rhombohedral TiGaCl6 [R-3, rhombohedral] by PBEsol => heat of formation -1.33 eV/atom
tetragonal Rh2AgCu3 [P4/mmm, tetragonal] by r2SCAN+rVV10 => heat of formation 0.12 eV/atom
tetragonal Ta5Mn4Ni [P4/mmm, tetragonal], at p = 16 GPa by r2SCAN (remark: doubtful: two programs disagree under PBEsol) => n(589 nm) 4.661, imaginary refractive index (589 nm) 3.037, imaginary refractive index (193 nm) 3.238
monoclinic Na2AuGaF6 [C2/m, monoclinic], (100) biaxial strain, ε = +1% by HSE06 => largest Na–ligand distance in the first coordination shell 2.458 Å, strain along the (100) plane normal -0.508 %
VAu2 [Cmcm], +1.2% biaxial strain in the (010) plane by HSE06 => calculated band-gap energy 0.00 eV
orthorhombic ZrNiGe [Pnma, orthorhombic] by r2SCAN => a-axis lattice constant 6.560 Å, b 3.880 Å, c 7.327 Å, mass density 7.927 g/cm3, ⟨dNN⟩ 2.520 Å, shortest Ni–neighbor distance in the first coordination shell 2.404 Å [experiment: a = 6.553, b = 3.883, c = 7.36 Å (quoted from experiment, on the paper's own axes)]
Ba2Fe2OSe2Cl2 [I4/mmm] by CHGNet 0.3.0 (machine-learned potential) (remark: without LO-TO splitting) => highest optical phonon frequency at Γ 252 cm⁻¹
orthorhombic Au6CdPb [Pmm2, orthorhombic] by PBEsol => DOS within ~0.2 eV of EF 0.350 states/eV per atom, isotropic shear modulus μ (Hill approximation) 13.51 GPa, isotropic Young's modulus in the Voigt–Reuss–Hill (VRH) scheme 39.00 GPa, Voigt-Reuss-Hill Poisson ratio ν_VRH 0.444, longitudinal sound velocity vl (polycrystalline) 2.820 km/s, vt (polycrystal) 0.897 km/s
tetragonal YPd2Ge2 [P4/nmm, tetragonal] by SOGGA11 => heat of formation -0.94 eV/atom
monoclinic Ba2SrPbTe4 [P2/m, monoclinic] by N12 => direction-averaged hole mass mh (harmonic mean) 0.581 m₀, isotropic shear modulus μ (Hill approximation) 18.10 GPa, isotropic Young's modulus in the Voigt–Reuss–Hill (VRH) scheme 45.80 GPa, Voigt-Reuss-Hill Poisson ratio ν_VRH 0.266, longitudinal sound velocity vl (polycrystalline) 3.139 km/s
orthorhombic Fe3In2Si4 [Cmcm, orthorhombic] by PBEsol => heat of formation -0.22 eV/atom
cubic NbPt3 [Pm-3m, cubic], +0.75% strain applied along the [001] axis by PBEsol => mean atomic volume 15.4 Å³/atom [experiment: unstrained NbPt3 (P21/m): volume 15.35 Å³/atom (diffraction)]